{"compound": "hafnium indium carbide MAX phase", "method": "GGA-PBEsol", "electron-phonon resistivity at 300 K along the direction of highest conductivity [μΩ·cm]": 8.99, "maximum-to-minimum directional resistivity ratio": 4.93, "ρ(300 K) for 8 nm × 8 nm wire [μΩ·cm]": 18.7}
{"compound": "KNaP2O6", "space_group": "P1", "method": "r²SCAN+rVV10", "E_form [eV/atom]": -2.4}
{"compound": "K2PdAs2", "space_group": "Cmcm", "method": "r²SCAN, of the electrons alone", "refractive index": 2.700}
{"compound": "B-V2O5", "space_group": "C2/c", "method": "r²SCAN", "E_form [eV/atom]": -2.4, "experiment": "V2O5 (orthorhombic, Pmmn): formation enthalpy -1551 kJ/mol (298 K)"}
{"compound": "orthorhombic LuNiGa2", "space_group": "No. 63", "method": "r²SCAN", "energy width of the hyperbolic regime [eV]": 0.00, "C* (CIE L*C*h)": 8, "lightness L*": 79, "redness (a*)": 2, "color coordinate b*": 8, "lowest of the three principal plasma energies [eV]": 3.52}
{"compound": "orthorhombic magnesium germanium nitride", "method": "r²SCAN", "magnetic moment per atom [Bohr magnetons per atom]": 0.0}
{"compound": "triclinic Ca3MgTiN4", "space_group": "No. 2", "method": "r²SCAN", "atomic volume [Å^3/atom]": 15}
{"compound": "orthorhombic Ac2PdPt", "space_group": "No. 38", "method": "r²SCAN", "crystal density [g cm⁻³]": 11.19, "cohesive energy per atom [eV/atom]": 5.25, "total density of states (TDOS) at E_F [per eV per atom]": 0.632}
{"compound": "rhombohedral KZn2(BO3)Br2", "space_group": "No. 155", "method": "r²SCAN", "magnetic moment per atom [Bohr magnetons per atom]": 0.0}
{"compound": "matlockite-type BaClF", "space_group": "P4/nmm", "method": "HSE", "calculated band gap E_g [eV]": 6.8}
{"compound": "monoclinic cadmium(II) iodate", "space_group": "No. 4", "method": "GGA-PBEsol", "remark": "without LO-TO splitting", "top zone-centre optical mode [cm^-1]": 775, "experiment": "Cd(IO3)2 (P212121): highest zone-centre phonon 813 cm⁻¹ (powder, 35 K, infrared absorbance)"}
{"compound": "CuCl", "space_group": "Fm-3m", "method": "r²SCAN", "high-frequency dielectric constant": 5.88, "lowest optic-mode frequency ω_opt,min [cm^-1]": 43, "highest optical phonon frequency for q → 0 including the nonanalytic term [cm^-1]": 153, "in-phase vibration frequency of Cu and its periodic replicas [cm^-1]": 57, "experiment": "CuCl (F-43m): electronic permittivity 3.7"}
{"compound": "monoclinic YAlSe3", "space_group": "No. 6", "method": "r²SCAN+rVV10", "atomic volume [Å^3/atom]": 28}
{"compound": "cubic SrIn", "space_group": "No. 221", "method": "r²SCAN", "crystal density [g cm⁻³]": 5.03, "ΔE vs. competing phases [meV atom⁻¹]": 24, "cohesive energy per atom [eV/atom]": 2.64, "total density of states (TDOS) at E_F [per eV per atom]": 0.51}
{"compound": "rhombohedral BiAsSe3", "space_group": "No. 160", "method": "r²SCAN+rVV10", "min ω_opt(Γ) [cm^-1]": 31, "highest optical phonon frequency for q → 0 including the nonanalytic term [cm^-1]": 221, "mean polar phonon frequency [cm^-1]": 33}
{"compound": "BaAg2GeS4", "space_group": "I222", "method": "r²SCAN+rVV10", "min ω_opt(Γ) [cm^-1]": 43, "highest optical phonon frequency for q → 0 including the nonanalytic term [cm^-1]": 410, "mean polar phonon frequency [cm^-1]": 103}